Simulation summary

According to PBEsol, UCdNAs (space group R-3m) (remark: doubtful) has a largest spin moment on one atom of 0.818 μB.

At the SevenNet-0 (machine-learned potential) level, PtAlSi (space group P4/nmm) shows an elastic constant C44 of 30.17 GPa, a Poisson's ratio (Hill average) of 0.415, a longitudinal speed of sound in a polycrystal of 4.739 km/s, a transverse speed of sound in a polycrystal of 1.802 km/s and an elastic Debye temperature of 238.0 K.

At the HSE06 level, VCu (space group P4/mmm) (on the lattice of VPt) (remark: without LO-TO splitting) shows a top optical phonon of 217 cm-1.

According to PBEsol, Mo3Mn (space group Cmmm) (remark: without LO-TO splitting) has a top optical phonon of 288 cm-1.

At the LDA level, Ta3Al5 (space group Cmmm) shows a density of states within about 0.2 eV of the Fermi level of 0.475 states/eV per atom.

According to HSE06, Ti2WAl (space group Fm-3m) has a volume of 15.8 Å³/atom.

According to LC-ωPBE, zinc-blende AlP (space group F-43m) (+2.4% uniaxial strain along [111]) has a calculated band gap of 6.67 eV. In experiments on unstrained AlP (zincblende, F-43m), the band gap is 2.45 eV (298 K, indirect).

According to PBEsol+D3, GaAl2Sb3 (space group I-4m2) (at 0.5 GPa) has a volume of 28.6 Å³/atom.

According to OFR2, K4SeSO6 (space group P3m1) (remark: doubtful: the cell and its end members may not have kept one structure) has an energy of mixing from K2SO3 and K2SeO3 in the P-3m1 structure of 1.492 meV/atom.

At the r²SCAN level, AgAlSe2 (space group P-4m2) (-0.75% biaxial strain in the (001) plane) shows a strain normal to the (001) plane of 0.888 %.

At the Stillinger-Weber (force field) level, Cd3Zn3S2Se4 (space group P3m1) (-0.8% uniaxial strain along [1-100]) (remark: without LO-TO splitting) shows a top optical phonon of 422 cm-1.

At the PBEsol level, Ga3AlP2As2 (space group Cmm2) shows an energy of formation of -0.39 eV/atom.

According to PBEsol+DMFT, V2W2CN (space group I-4m2) has a calculated band gap of 0.00 eV.

According to r²SCAN, HfPdZn4 (space group P6/mmm) has a phonon-limited resistivity at 300 K of 18.0 μΩ cm.

At the TM level, Sr3InO (space group Pm-3m) shows a volume of 27.9 Å³/atom.

At the HISS level, Mg2ScSn (space group P4/mmm) shows a volume of 21.6 Å³/atom.

At the PET-OMAD-S+D3(BJ) (machine-learned potential) level, ZrSe2Br2 (space group C2/m) shows a lowest optical phonon at the zone centre (negative if imaginary) of 60.06 cm⁻¹.

At the r²SCAN level, wurtsalt ZnZrN2 shows a static permittivity of 36.5.

At the PBEsol level, orthorhombic BaSi2 (+1.5% uniaxial strain along [001]) shows a calculated smallest direct gap of 0.772 eV. When BaSi2 (Pnma) is measured, the smallest direct gap is 1.39 eV (film, 500 nm, 295 K, direct absorption edge from photocurrent spectrum).

According to PBEsol, Hf2CrN3 (space group Immm) (+0.75% biaxial strain in the (001) plane) has a volume of 10.7 Å³/atom.

At the MS-PBEl level, Mg4IrRhSn2 (space group P-6m2) shows a volume of 19.3 Å³/atom.

At the PBEsol+D3(BJ) level, Sb4Te4I3Cl (space group Cm) shows a hole mass (harmonic mean over directions) of 0.523 m_e.

According to MS-PBEl, Mg2Pt3As (space group R-3m) has an energy of formation of -0.69 eV/atom.

According to HSE06, Hf2Ti2CN3 (space group Pmm2) has a calculated band gap of 0.00 eV.